Calculated properties

compound & space group & system & experiment & method & remark & result \\
\hline
Ni2AgAl3 & P3m1, no. 156 & Cu dopant on a Ni site (Cu_Ni) (6-fold site), on 1 of 8 sublattice sites & - & PET-OMat-S (machine-learned potential) & - & substitution energy 0.56 eV \\
rhombohedral BiAlO3 & R3c, no. 161 & Cu dopant on an Al site (Cu_Al), on 1 of 8 sublattice sites & - & DFT-PBEsol & - & computed widest gap near the Fermi level 2.110 eV; computed gap between filled and empty levels 0.595 eV \\
Ta3WSe8 & - & neutral Ta-site vacancy (V_Ta) (site 1 of 3) in a sheet, 36-atom cell, μi = μi(pure element) & - & r²SCAN+SOC & doubtful: it includes the strain energy of another functional's geometry & formation energy 5.06 eV \\
Au3Ag2CuIn2 & Cm, no. 8 & (010) surface, 7.5 Å slab & - & DFT-r2SCAN & - & surface energy 0.56 J/m² \\
CaY2ZrO6 & R3 & Lu substituting for Y (site 2 of 2), 1 in 8 & - & MACE-MPA-0 (machine-learned potential) & - & substitution energy -0.29 eV \\
Hf5CN4 & I4/mmm, no. 139 & (001) surface, 11.3 Å slab & - & DFT-HSE06 & - & computed band gap 0.00 eV \\
ilmenite-type zinc metatitanate & - & - & band gap = 3.06 eV & DFT-HSE06 & - & computed widest gap near the Fermi level 4.753 eV; computed gap between filled and empty levels 4.753 eV \\
Ruddlesden–Popper Sr4Cr3O10 & - & S dopant on an O site (S_O) (site 4 of 4), doped with 5% sulfur & - & DFT-HSE06 & not the ground state & net spin moment of the cell 12 μB; largest spin moment on one atom 1.939 μB \\
Hf2S3Se & - & free-standing 2D crystal & - & DFT-HSE06 & - & ionization energy 6.71 eV \\
titanium aluminide (TiAl) & Pmma, no. 51 & (010) surface, 17.4 Å slab & - & DFT (LDA) & doubtful: it includes the strain energy of another functional's geometry & surface energy 1.79 J/m² \\
CsRb7As2I2 & Pm, no. 6 & - & - & DFT-r2SCAN & - & volume 53.2 Å³ per atom \\
beta′-TiCu4 & - & - & - & EAM (force field) & - & elastic constant C11 112.3 GPa; elastic constant C12 55.84 GPa; elastic constant C13 56.01 GPa; elastic constant C33 75.67 GPa; elastic constant C44 41.02 GPa \\
Sr2MnGe2O7 melilite & - & neutral Ge antisite on the Sr site (Ge_Sr), supercell of 48 atoms & undoped Sr2MnGe2O7 (P-421m): band gap = 3.5 eV (powder, diffuse reflectance) & AM05 & - & computed widest gap near the Fermi level 1.322 eV; computed gap between filled and empty levels 1.322 eV \\
La2NTe & P4/nmm, no. 129 & - & - & DFT-PBEsol & - & density of states within about 0.2 eV of the Fermi level 0.456 states/eV per atom \\
3R-copper indium oxide & - & - & - & DFT-HSE06 & - & computed widest gap near the Fermi level 1.702 eV; computed gap between filled and empty levels 1.702 eV \\
TiMoS2Se2 & Pm, no. 6 & - & - & r²SCAN+rVV10 & - & lattice constant a 5.738 Å; lattice constant b 3.316 Å; lattice constant c 12.65 Å \\
IrNiSn4 & P4/mmm, no. 123 & (101) surface, 14.5 Å slab & - & DFT-HSE06 & - & computed band gap 0.00 eV \\
CaSb2O4 & C2/m, no. 12 & neutral H in an interstitial position (H_i), 28-atom cell, μi = μi(pure element) & - & SevenNet-l3i5+D3(BJ) (machine-learned potential) & - & formation energy 0.14 eV \\
Cu2MoCl6 & R-3 & sheet, 1 layer & - & rev-vdW-DF2 & - & computed band gap 0.00 eV \\
Cd5ZnS5Te & Cm & In substituting for Cd (site 2 of 5), 20% In & - & DFT-r2SCAN & - & computed widest gap near the Fermi level 0.705 eV; computed gap between filled and empty levels 0.000 eV \\
monoclinic LaTaO4 & P21/c & (001) surface, 11.5 Å film & - & MACE-MPA-0 (machine-learned potential) & - & surface energy 0.91 J/m² \\
TaRu3 & R-3m, no. 166 & (0001) surface, 15.4 Å slab & - & DFT-HSE06 & - & density of states within about 0.2 eV of the Fermi level 0.727 states/eV per atom \\
WRuNi2 & P4/mmm, no. 123 & - & - & MACE-MPA-0 (machine-learned potential) & - & volume 12.7 Å³ per atom \\
Ta4Pt5Zn & P4/mmm & - & - & PET-OMat-S (machine-learned potential) & - & bulk modulus 216 GPa \\
Sr3Ga2P4 & C2/c, no. 15 & - & - & DFT-r2SCAN & - & formation energy -1.05 eV per atom \\
TiTaB3 & Cmcm, no. 63 & (001) surface, 6.1 Å slab & - & DFT-r2SCAN & - & mean distance to the nearest neighbour 1.976 Å; distance between the film's outermost nuclei 4.614 Å; shortest distance between two atoms 1.714 Å \\
BaRh2SnAs & I4mm & Sb substituting for As, 1 in 5 & - & DFT-PBEsol & - & substitution energy 0.60 eV \\
Hf4ZrS9Te & P3m1 & neutral S vacancy (site 8 of 9), 45-atom cell, from the pure elements & - & PET-OMat-S (machine-learned potential) & doubtful: it includes the strain energy of another functional's geometry & formation energy 2.82 eV \\
TiTaCo2Al4 & P4mm & Zn substituting for Al (next to 4 Co and 4 Ti), 6.25% Zn & - & DFT-PBEsol & - & density of states within about 0.4 eV of the Fermi level 0.710 states/eV per atom \\
BeAg2SnTe4 & I-42m, no. 121 & (100) surface, 9.1 Å slab & - & DFT-PBEsol & - & electron affinity 4.38 eV \\
Ra2Sn & Fm-3m, no. 225 & (111) surface, 4.9 Å slab & - & HSEsol & - & computed smallest direct gap 0.854 eV \\
Y4AuAsSe2 & P2/m, no. 10 & neutral Au-site vacancy (V_Au), supercell of 32 atoms & - & DFT-r2SCAN & - & mean outward shift of the defect site's first shell of neighbours -0.016 Å; largest shift of a host atom 0.035 Å \\